Simulation summary

NaAu (Fd-3m) by LDA → density of states N(E) averaged over approximately EF ± 0.2 eV 0.294 states/eV per atom, mean carrier speed at the Fermi energy 7.993 10⁵ m/s
ZrRuPtSi2 (#119), in the unit cell of ZrRuNiSi2 by LAK → density of states N(E) averaged over approximately EF ± 0.2 eV 0.317 states/eV per atom
Zr2TiC3 (#164) by r2SCAN → density of states N(E) averaged over approximately EF ± 0.2 eV 0.133 states/eV per atom, polarization-averaged intraband plasma energy 3.451 eV, ωp ∥ c 3.527 eV, mean ρ0 × λ over crystal directions 28.00 10⁻¹⁶ Ω m², product of resistivity and electron mean free path in the ab plane 29.25 10⁻¹⁶ Ω m², ρ × λ parallel to the c axis 25.80 10⁻¹⁶ Ω m²
famatinite Cu3SbS4 (I-42m), at 8 GPa by PBEsol → density of states N(E) averaged over approximately EF ± 0.2 eV 0.177 states/eV per atom
D022 hafnium trialuminide by PBEsol → density of states N(E) averaged over approximately EF ± 0.2 eV 0.314 states/eV per atom, mean carrier speed at the Fermi energy 6.510 10⁵ m/s, polarization-averaged intraband plasma energy 4.833 eV, in-plane Drude plasma frequency 4.945 eV, ωp ∥ c 4.600 eV, mean ρ0 × λ over crystal directions 15.15 10⁻¹⁶ Ω m²
fcc scandium dihydride by PBE → density of states N(E) averaged over approximately EF ± 0.2 eV 0.236 states/eV per atom, mean carrier speed at the Fermi energy 5.623 10⁵ m/s, Hill-averaged shear modulus GH 68.98 GPa, VRH Young's modulus 169.2 GPa, single-crystal elastic constant C11 175.3 GPa, single-crystal elastic constant C12 67.03 GPa
AlB2-type magnesium diboride (#191) by revPBE → density of states N(E) averaged over approximately EF ± 0.2 eV 0.232 states/eV per atom, mean carrier speed at the Fermi energy 8.384 10⁵ m/s
rock-salt cadmium telluride (#225) by LDA → density of states N(E) averaged over approximately EF ± 0.2 eV 0.447 states/eV per atom, mean carrier speed at the Fermi energy 6.155 10⁵ m/s, Hill-averaged shear modulus GH 25.19 GPa, VRH Young's modulus 66.45 GPa, energy relative to zinc blende 110.3 meV atom⁻¹, Hill-averaged Poisson ratio 0.319; vs expt.: CdTe (F-43m): shear modulus = 14.2 GPa, Poisson's ratio = 0.4; CdTe (cubic, F-43m): Young's modulus = 36.52 GPa
Pt2La (#227), in the unit cell of Mg2La by r2SCAN (remark: doubtful) → density of states N(E) averaged over approximately EF ± 0.2 eV 0.480 states/eV per atom
fluorite-type PtAl2 (Fm-3m), +2.4% biaxial strain in the (110) plane by PBE → density of states N(E) averaged over approximately EF ± 0.2 eV 0.404 states/eV per atom, mean carrier speed at the Fermi energy 9.636 10⁵ m/s, strain energy per atom 9.146 meV atom⁻¹, average in-plane stress (tensile positive) 2.913 GPa
rutile-type iridium dioxide by PBEsol → density of states N(E) averaged over approximately EF ± 0.2 eV 0.474 states/eV per atom, polarization-averaged intraband plasma energy 3.949 eV, in-plane Drude plasma frequency 4.245 eV, ωp ∥ c 3.280 eV, mean ρ0 × λ over crystal directions 11.87 10⁻¹⁶ Ω m², product of resistivity and electron mean free path in the ab plane 10.71 10⁻¹⁶ Ω m²
NbWMo2 (#225) by LAK → density of states N(E) averaged over approximately EF ± 0.2 eV 0.457 states/eV per atom, mean carrier speed at the Fermi energy 7.320 10⁵ m/s
LiTlGe (#216) by vdW-DF-cx → density of states N(E) averaged over approximately EF ± 0.2 eV 0.135 states/eV per atom
B2 ruthenium aluminide (#221), biaxial ε∥ = -3%, (001) plane by PBE → density of states N(E) averaged over approximately EF ± 0.2 eV 0.758 states/eV per atom, mean carrier speed at the Fermi energy 5.658 10⁵ m/s, polarization-averaged intraband plasma energy 7.874 eV, in-plane Drude plasma frequency 7.857 eV, ωp ∥ c 7.908 eV, mean ρ0 × λ over crystal directions 5.550 10⁻¹⁶ Ω m²
hcp lanthanum (#194), at a pressure of 8 GPa by PBE (remark: doubtful) → density of states N(E) averaged over approximately EF ± 0.2 eV 1.516 states/eV per atom
HfC2 (#191), in the unit cell of HfB2 by PW91 → density of states N(E) averaged over approximately EF ± 0.2 eV 0.307 states/eV per atom, mean carrier speed at the Fermi energy 7.946 10⁵ m/s
NbVC2 (#187) by PBEsol → density of states N(E) averaged over approximately EF ± 0.2 eV 0.583 states/eV per atom, mean carrier speed at the Fermi energy 4.405 10⁵ m/s, polarization-averaged intraband plasma energy 5.421 eV, in-plane Drude plasma frequency 4.673 eV, ωp ∥ c 6.669 eV, mean ρ0 × λ over crystal directions 8.211 10⁻¹⁶ Ω m²
Li (Fm-3m), +1.2% biaxial strain in the (110) plane by r2SCAN → density of states N(E) averaged over approximately EF ± 0.2 eV 0.455 states/eV per atom, mean carrier speed at the Fermi energy 8.825 10⁵ m/s, polarization-averaged intraband plasma energy 6.869 eV, mean ρ0 × λ over crystal directions 9.728 10⁻¹⁶ Ω m², strain energy per atom 0.356 meV atom⁻¹, average in-plane stress (tensile positive) 0.204 GPa; vs expt.: unstrained Li (Im-3m): plasma energy = 6.4 eV (by fitting optical data)
L12 Ni3Ge (Pm-3m), +0.8% uniaxial strain along [111] by PBEsol (remark: doubtful) → density of states N(E) averaged over approximately EF ± 0.2 eV 0.481 states/eV per atom
InAuAgSb (P3m1) by LDA → density of states N(E) averaged over approximately EF ± 0.2 eV 0.338 states/eV per atom, mean carrier speed at the Fermi energy 9.588 10⁵ m/s
L21 NbRu2Al by r2SCAN → density of states N(E) averaged over approximately EF ± 0.2 eV 0.040 states/eV per atom
B2 YRh (Pm-3m) by LDA → density of states N(E) averaged over approximately EF ± 0.2 eV 0.525 states/eV per atom, mean carrier speed at the Fermi energy 4.840 10⁵ m/s
ZrMo (#221) by PBE → density of states N(E) averaged over approximately EF ± 0.2 eV 1.735 states/eV per atom, mean carrier speed at the Fermi energy 4.494 10⁵ m/s
B2 cobalt aluminide by PBEsol → density of states N(E) averaged over approximately EF ± 0.2 eV 0.409 states/eV per atom, mean carrier speed at the Fermi energy 3.253 10⁵ m/s, Hill-averaged shear modulus GH 119.9 GPa, VRH Young's modulus 298.8 GPa, single-crystal elastic constant C11 304.9 GPa, single-crystal elastic constant C12 141.4 GPa; vs expt.: Young's modulus = 294 GPa (B2)